GGA-PBEsol gives tetragonal VRh$_2$Ir (P4/mmm) a ρ(300 K) of 10.4 uOhm cm.
GGA-PBEsol predicts that cubic Li$_2$AuBr (Fm$\bar{3}$m) has a min. optical phonon freq. at Γ (imag. as negative) of 56.63 cm⁻¹.
GGA-PBEsol gives Sr2Cu2GeSi (P4mm) a min. optical phonon freq. at Γ (imag. as negative) of 64.87 cm⁻¹, a phonon contribution to the basal-plane electrical resistivity at 300 K of 21.01 uOhm cm, a c-axis electron-phonon resistivity at 300 K of 141.3 uOhm cm, a λ$_e$-ph of 0.395 and an electron mean free path at 300 K of 6.366 nm.
HSE gives tetragonal Ba$_2$Al (I4/mmm) an elastic stiffness constant C$_{13}$ of 7.89 GPa, an elastic stiffness constant C$_{33}$ of 15.86 GPa, an elastic stiffness constant C$_{44}$ of 8.92 GPa, a ν (Hill average) of 0.206, a longitudinal wave velocity of the polycrystalline aggregate of 2.755 km/s and a shear sound speed (polycrystalline) of 1.677 km/s.
GW (G₀W₀@HSE06) predicts that trigonal NaIrS$_2$ (P$\bar{3}$m1) has a calculated smallest direct gap of 2.556 eV.
vdW-DF-cx gives orthorhombic NbVN$_2$ (Imm2) (+1.2% [001] uniaxial strain) a D(E) averaged from about 0.2 eV below to about 0.2 eV above E$_F$ of 0.157 states/eV per atom and a mean Fermi speed of 2.633 10⁵ m/s.
r²SCAN gives orthorhombic TaMoAsP (Imm2) (same cell size and shape as TaNbAsP) a λ$_e$-ph of 0.323 and an electron mean free path at 300 K of 7.558 nm.
LDA predicts that rhombohedral PbZnS$_2$ (R$\bar{3}$m) (remark: without LO-TO splitting) has a top zone-centre optical mode of 275 cm⁻¹.
r²SCAN gives tetragonal Cs$_2$ZnMgI$_2$Br$_4$ (I4/mmm) a volume of 34.4 Å³ per atom.
MS0 predicts that orthorhombic LaScN₂ (Cmmm) (remark: doubtful: it includes the strain energy of another functional's geometry) has a formation energy per atom of -1.51 eV/atom.
In the lab, Ni3Sn (Pm-3m) shows a volume of 13.03 Å³/atom (diffraction). LDA gives Cu3Au-type Ni$_3$Sn a volume of 12.2 Å³ per atom.
r²SCAN gives RuPdP (F-43m) (remark: doubtful) a D(E) averaged from about 0.4 eV below to about 0.4 eV above E$_F$ of 0.469 states/eV per atom.
r2SCAN+rVV10 predicts that PtSiO3 (C2/m) has a volume of 11.9 Å³ per atom.
vdW-DF2 gives FeSi (Pm-3m) a volume of 11.1 Å³ per atom.
GGA-PBEsol predicts that monoclinic Cs$_2$SrMg$_2$S$_4$ (C2/m) (under biaxial strain of +1.6% in the (001) plane, other dimensions fixed) has a min. optical phonon freq. at Γ (imag. as negative) of 35.56 cm⁻¹.
HSEsol predicts that Fe₆AlGaSi₄ (I4/mmm) (+3% uniaxial strain along [001], other dimensions held) has a D(E) averaged from about 0.4 eV below to about 0.4 eV above E$_F$ of 0.190 states/eV per atom, an E$_{strained}$ − E$_{unstrained}$ of 13.34 meV per atom and a uniaxial stress (tension positive) of 13.42 GPa.
G0W0+BSE predicts that α-alane (AlH$_3$) has a BSE refractive index at 589 nm of 2.146.
r2SCAN+D3(BJ) gives orthorhombic Nb$_5$Pd (Cmmm) a D(E) averaged from about 0.2 eV below to about 0.2 eV above E$_F$ of 0.803 states/eV per atom.
BEEF-vdW predicts that KCl2 (C2/m) has a min. optical phonon freq. at Γ (imag. as negative) of 40.06 cm⁻¹.
revTPSS predicts that tetragonal K$_2$N$_3$Br (P4/mbm) (remark: doubtful) has a harmonic average of the effective mass of holes over crystal directions of 1.990 m₀.
r2SCAN+rVV10 predicts that trigonal Al$_4$N$_3$P (P3m1) has a D(E) averaged from about 0.2 eV below to about 0.2 eV above E$_F$ of 0.036 states/eV per atom.
optPBE-vdW predicts that monoclinic RbPS$_2$ (Cc) has an average electron effective mass of 1.79 m₀.
GAM predicts that rhombohedral CuGaC$_4$PN$_3$ (R3m) (remark: doubtful: it includes the strain energy of another functional's geometry) has a ΔH$_{mix}$ relative to CuGaC$_4$N$_4$ (P$\bar{4}$3m) and CuGaC$_4$P$_4$ (P$\bar{4}$3m) of -28.97 meV per atom.
GGA-PBEsol predicts that cubic BaMgZn$_2$ (Fm$\bar{3}$m) has a bulk modulus B of 35 GPa.